Simulation summary

AgAuCl2 [R-3m]; HSEsol; magnetization M: 0.00 μB/atom
Ba3Lu4O9 [R3, rhombohedral]; DFT-r2SCAN; V/N: 16.1 Å³/atom [expt.: volume = 16.24 Å³/atom (diffraction)]
Al5C3N [P63/mmc]; DFT-r2SCAN; theoretical density: 3.08 g cm⁻³; E_compound − E_competing phases: 47 meV atom⁻¹; cohesive energy of the solid: 5.55 eV per atom [expt.: Al5C3N (P63mc): density = 3.039 g/cm³ (X-ray density, X-ray diffraction)]
(100)-oriented MgIn4ON4 surface [Cmc21, orthorhombic]; r²SCAN+rVV10; ionization potential: 4.80 eV
tungsten phosphide [P42mc, tetragonal]; DFT-r2SCAN; theoretical density: 12.35 g cm⁻³; E_compound − E_competing phases: 11 meV atom⁻¹; cohesive energy of the solid: 6.09 eV per atom; density of states at the Fermi level: 0.30 per eV per atom [expt.: WP (MnP-type, Pnma): density = 12.3 g/cm³]
SmAl2C2 [Pnma, orthorhombic]; r²SCAN, from the optical spectrum; conduction-electron plasma energy: 3.16 eV
Tb11CdAuGe8Si3O42 [P-3m1]; DFT-r2SCAN; heat of formation: -2.77 eV per atom
(110)-oriented zinc metaborate surface [I-4, tetragonal]; DFT-r2SCAN; specific surface energy: 1.37 J/m²
Ni2BeAl [Fm-3m], spin-orbit: if heavy; DFT-r2SCAN; r2SCAN resistivity of a square wire of width 8 nm at 300 K, including any spin-orbit correction: 15.2 μΩ-cm
D022 TaPd3 [I4/mmm, tetragonal]; DFT-r2SCAN; V/N: 15.2 Å³/atom [expt.: volume = 15.01 Å³/atom (diffraction)]
(111)-oriented nitrogen(III) fluoride surface [P213, cubic]; r²SCAN+rVV10; specific surface energy: 0.06 J/m²
HfTeSe [P63mc]; r²SCAN+rVV10; V/N: 28.6 Å³/atom
Rh2Th2O7 [Fd-3m, cubic]; DFT-HSE06; computed direct gap E_g^dir: 3.27 eV; theoretical density: 9.22 g cm⁻³; E_compound − E_competing phases: 159 meV atom⁻¹
orthorhombic iridium monosilicide; DFT-r2SCAN; modulus of rigidity: 95 GPa; Young's modulus (Y): 250 GPa
Al15Si3P11 [Pmm2, orthorhombic]; DFT-r2SCAN; V/N: 20.7 Å³/atom
Li3PbBi3Te7 [R3]; DFT-r2SCAN; magnetization M: 0.00 μB/atom